DFT results

monoclinic BiLaRbKSe4 (space group P2/m) / r²SCAN / volume: 33 Å³ per atom
cubic Mo3Nb (space group Fm-3m) / HSE / volume: 16 Å³ per atom
Ta2Pt (space group P4/nmm) / HSE / volume: 17 Å³ per atom
In3AlSb2As2 (space group R3m), +2.4% biaxial strain in the (0001) plane / HSE / volume: 31 Å³ per atom
cubic AuCa2As (space group Fm-3m) / vdW-DF / volume: 25 Å³ per atom
orthorhombic lanthanum sesquioxide (space group Pnma) / MACE-MPA-0+D3(BJ) (machine-learned potential) / volume: 16 Å³ per atom [measured: La2O3 (Ia-3): volume 18.62 Å³/atom (diffraction)]
cubic WYBaNaO6 (space group F-43m) / HSE / volume: 14 Å³ per atom
monoclinic Ca2Ge2TeSe3 (space group Pm) / GGA-PBEsol / volume: 25 Å³ per atom
monoclinic PdPtSe4 (space group C2/m), biaxially strained by +1.5% in the (100) plane / r²SCAN+D3(BJ) / volume: 20 Å³ per atom
HgGaSe (space group P-6m2) / MACE-MPA-0 (machine-learned potential) / volume: 31 Å³ per atom
Ca2Pt3Ag (space group R-3m) / mBEEF / volume: 19 Å³ per atom
monoclinic magnesium metavanadate (space group C2/m), pressure: 8 GPa / PET-MAD-S 1.6 (machine-learned potential) / volume: 10 Å³ per atom [measured: MgV2O6 (C2/m) at ambient pressure: volume 11.28 Å³/atom (diffraction)]
L1₁-ordered CuPt / MACE-MPA-0 (machine-learned potential) / volume: 14 Å³ per atom
Sc3Si2 (space group P4/mbm) / LDA / volume: 18 Å³ per atom
Ti6O (space group P-31m), +2.4% uniaxial strain along [0001] / LDA / volume: 15 Å³ per atom [measured: unstrained Ti6O (P-31m): volume 15.43 Å³/atom (diffraction)]
tetragonal Ca2Rb2H4ClF (space group I4/mmm) / r²SCAN+SOC / volume: 20 Å³ per atom
monoclinic ZnSeF (space group C2) / r²SCAN+D3(BJ)-ATM / volume: 20 Å³ per atom
HfVO4 (space group I41md) / SevenNet-0 (machine-learned potential) / volume: 12 Å³ per atom
rhombohedral Mg4HgSTe4 (space group R3m) / r²SCAN+D3(BJ) / volume: 31 Å³ per atom
zinc-blende CdS (space group F-43m) / AFQMC / volume: 25 Å³ per atom [measured: volume 24.81 Å³/atom (diffraction)]
Rb2AgBr3Cl (space group Amm2) / r²SCAN / volume: 37 Å³ per atom
hexagonal CuLa3GeSe7 (space group P6_3) / GGA-PBEsol / volume: 25 Å³ per atom [measured: volume 25.46 Å³/atom (diffraction)]
rhombohedral potassium iododichloride (space group R-3m) / HSE03 / volume: 34 Å³ per atom [measured: KICl2 (P21/c): volume 33.47 Å³/atom (diffraction)]
defect chalcopyrite cadmium gallium sulfide (space group I-4) / LDA / volume: 21 Å³ per atom [measured: volume 22.37 Å³/atom (diffraction)]
vacancy-ordered double perovskite rubidium hexabromotellurate(IV) / GGA-PBEsol / volume: 34 Å³ per atom
MnCuN (space group P4/nmm), at 12 GPa / r²SCAN / volume: 10 Å³ per atom
InBi2AsTa4O16 (space group P1) / GGA-PBEsol / volume: 13 Å³ per atom
monoclinic ZrTaHfSi6 (space group P2) / GGA-PBEsol / volume: 15 Å³ per atom
hexagonal InAg5 (space group P-62m) / HISS / volume: 18 Å³ per atom
monoclinic Rh3NiMg8 (space group C2/m) / r²SCAN+rVV10 / volume: 17 Å³ per atom
orthorhombic Ca2RbCl5 (space group Immm) / LDA / volume: 25 Å³ per atom
monoclinic InCaCsBr2Cl4 (space group C2) / GGA-PBEsol / volume: 36 Å³ per atom